DFT results

Compound & Symmetry & Method & Remark & Bulk modulus B [GPa] & lab value \\
\hline
TiRhPt & Imm2 & PET-OMAD-S (machine-learned potential) & - & 223 & - \\
Mo7Ir & Pm-3 & PET-MAD-S 1.6 (machine-learned potential) & - & 215 & - \\
In3GaP3Bi & Cm & GGA-PBEsol & - & 57 & - \\
barium thioaluminate (BaAl$_2$S$_4$) & I422 & MACE-MPA-0+D3(BJ) (machine-learned potential) & - & 44 & - \\
PtPdNi$_2$Si$_2$ & P3m1 & GGA-PBEsol & - & 154 & - \\
Gd2Mn2Si5Ge & Amm2 & r²SCAN & - & 99 & - \\
CsGaTe2 & P-1 & PET-OMAD-S (machine-learned potential) & doubtful & 11 & - \\
ScRh$_2$Cu & P4/mmm & GGA-PBEsol & - & 182 & - \\
TiNbAlC & P6$_3$mc & GGA-PBEsol & - & 169 & TiNbAlC (alloy, P63/mmc): bulk modulus 183 GPa (synchrotron XRD in diamond anvil cell) \\
Zr$_4$Ta$_4$AgAu$_3$ & I4mm & GGA-PBEsol & - & 160 & - \\
Hg$_3$CdSeTe$_3$ & Pmm2 & Stillinger-Weber (force field) & - & 44 & - \\
KSnH & P2$_1$/m & PET-MAD-S 1.6 (machine-learned potential) & - & 16 & - \\